Task: estimate the PBE result for TaNbC2 (space group P-6m2) (on the lattice of TaNbN2).
Answer: DOS within ~0.2 eV of E_F 0.495 states/eV per atom and mean magnitude of the group velocity on the Fermi surface 4.568 10⁵ m/s

Q: What does rigid-ion Morse (force field) give for O₄SiSn (space group Cmmm) (-2% biaxial strain in the (001) plane)?
A: The elastic strain energy is 12.83 meV atom⁻¹ and the average in-plane normal stress (+ tensile, − compressive) is -10.42 GPa.

Q: What does GFN1-xTB (tight binding) give for AsGa₃InN₃ (space group P3m1) (remark: without LO-TO splitting)?
A: The ω_max(Γ) is 474 cm⁻¹.

Task: estimate the r2SCAN+D3(BJ) result for CdSSe₄ (space group Pmn2₁) (+1.6% uniaxial strain along [100]).
Answer: lattice constant a 7.756 Å, unit-cell edge length b 7.150 Å, c lattice constant 6.930 Å, volumetric mass density 3.978 g/cm³, ⟨d_NN⟩ 2.350 Å and shortest Se–X distance (X in the first shell) 2.135 Å

Task: estimate the PBE+D3(BJ) result for CrVS4 (space group P2/m) (+1% biaxial strain in the (001) plane).
Answer: mean atomic volume 16 Å3/atom

Task: estimate the PBE result for NTiW (space group P3m1) (-1.5% uniaxial strain along [0001]).
Answer: lattice constant a 3.020 Å, c lattice constant 4.636 Å, volumetric mass density 11.14 g/cm³, ⟨d_NN⟩ 2.091 Å, shortest Ti–X distance (X in the first shell) 2.074 Å and longest center-to-vertex distance in the Ti coordination polyhedron 2.074 Å

Task: estimate the PBE result for orthorhombic LaBCO (-2% uniaxial strain along [001]).
Answer: elastic strain energy 2.385 meV atom⁻¹ and uniaxial tensile stress (negative in compression) -2.576 GPa

Q: What does PBEsol give for rock-salt VO (space group Fm-3m) (+3% biaxial strain in the (110) plane)?
A: The DOS within ~0.4 eV of E_F is 0.660 states/eV per atom, the maximum spin magnetic moment on a single atom is 1.819 Bohr magnetons, the elastic strain energy is 4.909 meV atom⁻¹ and the average in-plane normal stress (+ tensile, − compressive) is 3.171 GPa.

Q: What does PET-MAD-S 1.6 (machine-learned potential) give for ScBi2S4I (space group P4/mmm)?
A: The mean atomic volume is 33 Å3/atom.

Q: What does LDA give for As₂Ga₂Mg (space group R3̄m)?
A: The ΔE_f is -0.3 eV/atom.

Task: estimate the MACE-MPA-0 (machine-learned potential) result for MgSnN2 (space group R-3m).
Answer: lowest q = 0 optical phonon frequency ν_opt (minus sign if imaginary) 83.85 cm⁻¹

Q: What does PBE give for copper indium oxide (space group Cmc2₁) (at 2.5 GPa)?
A: The mean atomic volume is 14 Å3/atom.
Measurements on CuInO2 (R-3m) at ambient pressure find a volume of 13.60 Å³/atom (diffraction).

Q: What does PBE give for BaBiCa (space group I4/mmm)?
A: The C44 is 17.01 GPa, the Hill-averaged Poisson ratio is 0.210, the longitudinal wave speed c_L in a polycrystal is 2.891 km s⁻¹, the S-wave velocity of the polycrystalline material is 1.752 km s⁻¹ and the θ_D from elastic constants is 169.5 K.

Q: What does PBE give for HfZr2TiS8 (space group P-4m2)?
A: The mean atomic volume is 20 Å3/atom.

Task: estimate the PET-OMAD-S (machine-learned potential) result for C₂GePb₂ (space group R3m).
Answer: polycrystalline shear modulus in the Voigt-Reuss-Hill approximation 23.87 GPa, Young's modulus (Voigt–Reuss–Hill average) 64.32 GPa, C11 166.3 GPa, C12 53.69 GPa, C13 22.91 GPa and C33 116.8 GPa

Q: What does PBE give for cubic perovskite CsCdF3 (space group Pm-3m) (+3.6% uniaxial strain along [001])?
A: The mean atomic volume is 19 Å3/atom.

Task: estimate the PET-OMAD-S (machine-learned potential) result for Cd₃Mg₃S₄Se₂ (space group P3m1).
Answer: ΔE_f -1.0 eV/atom

Q: What does HSE03 give for C₂HfSi (space group P3m1)?
A: The calculated direct gap E_g,dir is 1.264 eV.

Q: What does PBE give for rubidium hexafluorostannate(IV) (space group P3̄) (remark: doubtful)?
A: The hole effective mass (harmonic mean over directions) is 9.181 m_e.

Task: estimate the PET-OMAD-S (machine-learned potential) result for AgAu (space group R3̄m) (started as R-3m).
Answer: mean atomic volume 17 Å3/atom

Q: What does r2SCAN+D3(BJ) give for TaMo3S5Te3 (space group Pm) (+1.6% uniaxial strain along [100])?
A: The mean atomic volume is 21 Å3/atom.

Task: estimate the PBEsol result for BaPbZr2O6 (space group Amm2).
Answer: electron band mass 0.65 m_e

Q: What does HSE06 give for PIN (space group Amm2) (+2% biaxial strain in the (100) plane)?
A: The calculated energy gap is 3.8 eV.

Q: What does PET-OMat-S (machine-learned potential) give for InP₂Sb (space group Cm) (remark: without LO-TO splitting)?
A: The ω_max(Γ) is 300 cm⁻¹.